tetragonal PdPtNi2 intermetallic in P4/mmm, no. 123, cell parameters taken from FePtNi2
functional: DFT (PBEsol)
N(E) within ~0.2 eV of E_F: 1.534 states/eV per atom
mean Fermi velocity ⟨v_F⟩: 2.803 10⁵ m/s
spin polarisation in the vicinity of the Fermi level: -49.04 %
max. atomic spin moment m_s: 0.671 Bohr magnetons

Ba2Bi2O2S3 in C2/m, -1.5% biaxial strain in the (100) plane
functional: DFT (PBEsol)
remark: without LO-TO splitting
ω_max(Γ): 547 cm⁻¹

tetragonal Cd2AsI in I-42d, no. 122
functional: PBEsol+D3
theoretical minimum vertical band gap: 0.836 eV

GeBi2STe3 in R3m
functional: rVV10
minimum optical phonon frequency ω_min at the Γ point (imaginary modes negative): 30.69 cm⁻¹

rhombohedral InAl4AsSb4 in R3m, no. 160
functional: PET-OMat-S (machine-learned potential)
minimum optical phonon frequency ω_min at the Γ point (imaginary modes negative): 30.67 cm⁻¹

Hf3SnO8 in I-42m, +1.2% biaxial strain in the (001) plane
functional: mBEEF
strain energy: 4.850 meV atom⁻¹
half-trace of the in-plane stress tensor (compression negative): 6.413 GPa

Li2TiF6 in P-31m
functional: r2SCAN meta-GGA
formation enthalpy: -3.51 eV/atom

trigonal strontium aluminum carbide (SrAl2C2) in P-3m1, no. 164
functional: DD-r2SCANH
theoretical minimum vertical band gap: 2.281 eV

trigonal magnesium lanthanum cobalt phosphide (MgLaCo2P2) in P-3m1, no. 164
functional: DFT (PBEsol)
N(E) within ~0.2 eV of E_F: 0.590 states/eV per atom
G_VRH: 76.03 GPa
Hill-averaged Young's modulus: 190.7 GPa
C11: 237.6 GPa
C12: 80.86 GPa
C13: 76.38 GPa

tetragonal GeSi2 in I4_1/amd, no. 141, 1.5 GPa
functional: DFT (PBEsol)
minimum optical phonon frequency ω_min at the Γ point (imaginary modes negative): 92.93 cm⁻¹
orientation-averaged phonon thermal conductivity at 300 K: 58.38 W m-1 K-1
κ_L perpendicular to c at 300 K: 64.72 W m-1 K-1
orientation-averaged phonon thermal conductivity at 300 K for isotopically pure material: 66.33 W m-1 K-1

K2NaSbS2Se2 in Fmm2
functional: MN15-L
m_h* (harmonic average over directions): 1.223 m_e

CrIrAu2 in P4/mmm
functional: r2SCAN meta-GGA
magnetic moment per atom: 0.85 μB/atom

monoclinic Sn3Zn2SeSTe3 in Cm, no. 8
functional: TM
m_e*: 0.43 m_e

alpha-molybdenum ditelluride
functional: r2SCAN+rVV10
remark: doubtful
κ_L along the c axis at 300 K: 2.498 W m-1 K-1
experiment: thermal conductivity 2.5 W/(m K) (single crystal, along c, 300 K, TDTR)

cubic Nb6PtSn intermetallic in Pm-3, no. 200
functional: r2SCAN+SOC
atomic volume: 17.9 Å^3/atom

cubic MoMn2Al intermetallic in Fm-3m, no. 225, -4.5% biaxial strain parallel to (001), zero out-of-plane strain
functional: LDA (VWN)
magnetic moment per atom: 0.24 μB/atom